r²SCAN run on C3CaZr5 (C2/m) finished: crystallographic density D_x = 5.37 g/cm3, formation energy with respect to competing phases = 75 meV atom⁻¹, cohesive energy E_c = 6.59 eV atom⁻¹, N(E_F) = 0.45 per eV per atom
r²SCAN+rVV10 run on Hf3P2S3 (Cmcm) finished: net magnetization = 0.00 μB/atom
r²SCAN+rVV10 run on InAs (P42/mnm) finished: mean atomic volume = 29.6 A^3/atom; vs experimental value: InAs (F-43m): volume = 27.79 Å³/atom (diffraction)
r²SCAN+U run on As2O7V2 (I41md) finished: largest atomic magnetic moment = 0.69 μB, saturation magnetisation μ_0M_s = 0.00 T, energy of the lowest non-ferromagnetic order relative to the ferromagnetic state = -6 meV per magnetic atom
r²SCAN+rVV10 run on BiHg4LiS3 (P-43m) finished: crystallographic density D_x = 7.65 g/cm3, formation energy with respect to competing phases = 350 meV atom⁻¹, cohesive energy E_c = 1.91 eV atom⁻¹
r²SCAN run on AsCoMn (P-62m) finished: shear modulus = 62 GPa, E-modulus = 162 GPa
r²SCAN run on Ti2AuGa (I4/mmm) (remark: the magnetic order is undecided) finished: net magnetization = 0.47 μB/atom
r²SCAN run on Ti8Co2CuC8 (I4/mmm) finished: shear modulus = 160 GPa, E-modulus = 390 GPa
r²SCAN run on CoP3Sr4 (P21/m) finished: mean atomic volume = 28.1 A^3/atom
r²SCAN run on Rb2TiIr3O12 (R-3m) finished: net magnetization = 0.00 μB/atom
r²SCAN run on Ge2La2Pt (I41md), spin polarization neglected finished: enthalpy of formation = -1.05 eV atom⁻¹
r²SCAN+rVV10 run on IrO5Ru (P21/c) finished: mean atomic volume = 10.5 A^3/atom
r²SCAN run on K3Na2SiP3 (P21/c) finished: mean atomic volume = 25.2 A^3/atom
r²SCAN run on C3Co2La3 (P-62m) finished: mean atomic volume = 16.8 A^3/atom
G0W0@HSE06 with spin-orbit coupling run on Se2Te (P-3m1) finished: E_inv (G0W0, negative for inverted bands) = 0.24 eV, energy margin of the topological classification (G0W0) = 0.24 eV
r²SCAN run on CCo4Fe4 (I4/mmm) finished: net magnetization = 2.08 μB/atom